DFT results

Crystal  Space group  Case  Method  Result  experiment
orthorhombic Nb$_3$V$_2$Cr  Cmmm  -  r2SCAN meta-GGA  electronic DOS in a window of about ±0.2 eV centered on the Fermi energy 1.355 states/eV per atom  -
tetragonal FeRh$_3$Al$_2$  P4/mmm  uniaxial [100] strain of +1.5%  DFT-LDA  electronic DOS in a window of about ±0.2 eV centered on the Fermi energy 0.569 states/eV per atom; near-E$_F$ spin polarization -63.47 %; maximum local spin moment 3.033 Bohr magnetons  -
YFe2SiP  I4mm  -  vdW-DF2  electronic DOS in a window of about ±0.2 eV centered on the Fermi energy 0.572 states/eV per atom  -
fluorite-type LaH2  Fm-3m  +3% biaxial strain in the (110) plane, other dimensions held  r2SCAN meta-GGA  electronic DOS in a window of about ±0.2 eV centered on the Fermi energy 0.322 states/eV per atom; mean magnitude of the group velocity on the Fermi surface 5.123 10⁵ m/s; ħω_p (directional average) 3.808 eV; directionally averaged resistivity–mean free path product 18.13 10⁻¹⁶ Ω m²; strain energy E$_s$ 12.81 meV atom⁻¹; half-trace of the in-plane stress tensor (compression negative) 4.224 GPa  LaH2 (Fm-3m): plasma energy = 3.88 eV (film, ellipsometry)
tetragonal Au$_2$AgGa  I4/mmm  -  MS2  electronic DOS in a window of about ±0.2 eV centered on the Fermi energy 0.344 states/eV per atom; mean magnitude of the group velocity on the Fermi surface 10.36 10⁵ m/s  -
cubic Ni$_3$In  Pm$\bar{3}$m  -  GW (G0W0@PBEsol)  electronic DOS in a window of about ±0.2 eV centered on the Fermi energy 0.964 states/eV per atom; near-E$_F$ spin polarization -40.69 %  -
ReIr5  Cmmm  +1.5% biaxial strain in the (001) plane  WC  electronic DOS in a window of about ±0.2 eV centered on the Fermi energy 0.797 states/eV per atom  -
Z-phase TaCrN  P4/nmm  (001) plane strained biaxially by +1.5%, remaining dimensions unchanged  r2SCAN+rVV10  electronic DOS in a window of about ±0.2 eV centered on the Fermi energy 0.366 states/eV per atom; strain energy E$_s$ 13.08 meV atom⁻¹; half-trace of the in-plane stress tensor (compression negative) 12.43 GPa  -
tetragonal SnGeN$_2$  I$\bar{4}$2d  -  WC  electronic DOS in a window of about ±0.2 eV centered on the Fermi energy 0.067 states/eV per atom  -
trigonal Ti$_2$Os  P$\bar{3}$m1  -  DFT-LDA  electronic DOS in a window of about ±0.2 eV centered on the Fermi energy 1.292 states/eV per atom; maximum local spin moment 0.000 Bohr magnetons; near-E$_F$ spin polarization 0.06 %  -
cubic Si$_4$GeC$_3$  P$\bar{4}$3m  -  DFT-LDA  electronic DOS in a window of about ±0.2 eV centered on the Fermi energy 0.134 states/eV per atom  -
ScRh2Cu  P4/mmm  -  DFT-LDA  electronic DOS in a window of about ±0.2 eV centered on the Fermi energy 1.167 states/eV per atom; mean magnitude of the group velocity on the Fermi surface 2.941 10⁵ m/s  -
SrCo2Ge2  I4/mmm  on the lattice of SrRu2Ge2  BLYP  electronic DOS in a window of about ±0.2 eV centered on the Fermi energy 0.667 states/eV per atom; near-E$_F$ spin polarization -2.70 %; maximum local spin moment 0.711 Bohr magnetons  -
Ta$_2$GaC MAX phase  P6$_3$/mmc  uniaxial [1$\bar{1}$00] strain of +1.2%  OFR2  electronic DOS in a window of about ±0.2 eV centered on the Fermi energy 0.392 states/eV per atom  -
tetragonal AuInSn  P4/nmm  -  MS0  electronic DOS in a window of about ±0.2 eV centered on the Fermi energy 0.333 states/eV per atom  -
rhombohedral KSr$_4$  R$\bar{3}$m  -  GGA-PBEsol  electronic DOS in a window of about ±0.2 eV centered on the Fermi energy 1.078 states/eV per atom; VRH shear modulus G 4.82 GPa; aggregate Young's modulus Y (VRH) 12.51 GPa; elastic stiffness c11 22.64 GPa; elastic stiffness c12 6.44 GPa; elastic stiffness c13 2.39 GPa  -